Calculated properties

## L12 Ag3In, uniaxial [110] strain of -1.2%
SevenNet-l3i5 (machine-learned potential) results
atomic volume: 19 Å³/atom
expt.: unstrained Ag3In (Pm-3m): volume 17.79 Å³/atom (diffraction)

## Ir2Co5 in R-3m, no. 166, +1.5% biaxial strain parallel to (0001)
GGA-PBEsol results
net magnetization: 1.3 Bohr magnetons per atom

## Sr2AuP in R3m
RPA@r2SCAN results
ΔEf: -1.0 eV per atom

## SrZrSe3 in Pnma, +1% uniaxial strain along [001]
GGA-PBEsol results
atomic volume: 25 Å³/atom